Computed values

When triazidoheptazine (P6_3/m) is calculated with r²SCAN+rVV10, the elastic shear modulus is 8 GPa and the elastic modulus is 20 GPa.
We ran r2SCAN meta-GGA on CsCl-type CoTi and found that its elastic shear modulus is 90 GPa and its elastic modulus is 226 GPa. Experimentally, it has a shear modulus of 54 GPa and a Young's modulus of 143 GPa.
We ran r²SCAN+rVV10 on GeNiSb (P2_1/c) and found that its elastic shear modulus is 58 GPa and its elastic modulus is 148 GPa.
We ran r2SCAN meta-GGA on In4Li5 (P-3m1) and found that its elastic shear modulus is 28 GPa and its elastic modulus is 66 GPa.